DFT results

HSE06 gives Pb6SSeTe4 in Cm (-2% biaxial strain in the (100) plane) an average volume per atom of 32 Å³/atom.
r²SCAN predicts that Hg<sub>3</sub>Zn<sub>3</sub>Se<sub>4</sub>Te<sub>2</sub> in P3m1, #156 (+3% biaxial strain in the (0001) plane) has an average volume per atom of 29 Å³/atom.
r²SCAN gives SrCaSn2O6 in P4/mmm an average volume per atom of 13 Å³/atom.
MS0 gives Rb2GeBr4 in I4/mmm an average volume per atom of 37 Å³/atom.
r²SCAN predicts that AuCuSe in Cmcm has an average volume per atom of 20 Å³/atom.
r2SCAN+rVV10 gives C<sub>12</sub>H<sub>4</sub>I<sub>4</sub>O<sub>2</sub>S<sub>4</sub> in P-1, #2 (at 8 GPa) an average volume per atom of 13 Å³/atom. When C12H4I4O2S4 (P-1) at ambient pressure is measured, the volume is 17.76 Å³/atom (300 K, diffraction).
PET-MAD-S 1.6 (machine-learned potential) predicts that Na<sub>2</sub>Ba<sub>2</sub>UO<sub>2</sub>S<sub>4</sub> in P-1, #2 (+2.4% uniaxial strain along [001]) has an average volume per atom of 24 Å³/atom. Experiment gives unstrained Na2Ba2UO2S4 (P-1) a volume of 22.92 Å³/atom (100 K, diffraction).
PBEsol predicts that Sc<sub>3</sub>CdIr<sub>4</sub>Rh<sub>4</sub>Al<sub>4</sub> in P-43m, #215 has an average volume per atom of 15 Å³/atom.
HSE12 gives Ru<sub>2</sub>Sb<sub>3</sub> in R-3c, #167 an average volume per atom of 21 Å³/atom.
PBEsol gives Ti<sub>2</sub>HfMoC<sub>4</sub> in C2/m, #12 (+0.75% biaxial strain in the (001) plane) an average volume per atom of 11 Å³/atom.
MS1 predicts that LiLuPdGe in F-43m has an average volume per atom of 16 Å³/atom.
EAM (force field) gives Co3PdNi4 in C2/m an average volume per atom of 12 Å³/atom.